DFT-PBEsol gives Zr4CoRh5Sn4 in Pm a total magnetic moment per atom of 0.1 μ_B/atom.
SOGGA predicts that Co2PtNi in Amm2 has a total magnetic moment per atom of 1.2 μ_B/atom.
AM05 predicts that Co4NiAl3 in P4mm has a total magnetic moment per atom of 0.6 μ_B/atom.
DFT (LDA) gives UPdSb2 in P4/nmm (+1% biaxial strain in the (001) plane) a total magnetic moment per atom of 0.0 μ_B/atom.
rev-vdW-DF2+U gives FeMoSe4Cl in P4/nmm a total magnetic moment per atom of 0.1 μ_B/atom.
DFT (r2SCAN) predicts that FeCoPd4Ni5 in Cm (+3% biaxial strain in the (001) plane) has a total magnetic moment per atom of 0.9 μ_B/atom.
hybrid DFT (HSE06) predicts that UMn2Ge2 in I4/mmm has a total magnetic moment per atom of 2.0 μ_B/atom. When it is measured, the net moment is 1.2 μB/atom (roughly, at a low temperature, by pulsed-field magnetisation, on a single crystal).
DFT (r2SCAN) gives Ru2Cu7Al3 in I-4m2 a total magnetic moment per atom of 0.1 μ_B/atom.
DFT (LDA) predicts that RuNiAl in P3m1 has a total magnetic moment per atom of 0.0 μ_B/atom.
DFT (LDA) gives FeMoB2 in Amm2 a total magnetic moment per atom of 0.4 μ_B/atom.
PBEsol+SOC gives Fe2MnNi in Fm-3m a total magnetic moment per atom of 2.0 μ_B/atom.
WC predicts that Ta5Mn4Co in P4/mmm has a total magnetic moment per atom of 0.2 μ_B/atom.
HSE06+D3(BJ) predicts that VWS3Se in P3m1 has a total magnetic moment per atom of 0.2 μ_B/atom.
rSCAN predicts that CrAs2 in Pnnm (remark: not the ground state) has a total magnetic moment per atom of 1.0 μ_B/atom.
HSE06+D3(BJ) gives PtNO2F6 in Cmmm (at 8 GPa) a total magnetic moment per atom of 0.1 μ_B/atom.
SCAN predicts that Ag2CuF4 in Cmce has a total magnetic moment per atom of 0.1 μ_B/atom.
BEEF-vdW gives Ca2MnN3 in P-1 a total magnetic moment per atom of 0.0 μ_B/atom.
HSEsol predicts that VGeO4 in Pmmn has a total magnetic moment per atom of 0.2 μ_B/atom.
MS-PBEl gives FeRu4In5 in P4/mmm (at 5 GPa) a total magnetic moment per atom of 0.3 μ_B/atom.
LDA (VWN) predicts that TmMn2Ge2 in I4/mmm has a total magnetic moment per atom of 0.8 μ_B/atom.
AM05 predicts that EuCu2Si2 in I4/mmm (at 16 GPa) has a total magnetic moment per atom of 1.3 μ_B/atom.
hybrid DFT (HSE06) predicts that La2NiTiO6 in R-3 (remark: not the ground state) has a total magnetic moment per atom of 0.2 μ_B/atom.
WC predicts that VCrMnGe in F-43m (-3.6% uniaxial strain along [110], other dimensions held) (remark: doubtful: differences from other cells or methods may come from unequal k-meshes, smearings or other settings) has a total magnetic moment per atom of 0.4 μ_B/atom.
DFT-PBE predicts that CaCr2Ga9 in P6/mmm has a total magnetic moment per atom of 0.0 μ_B/atom.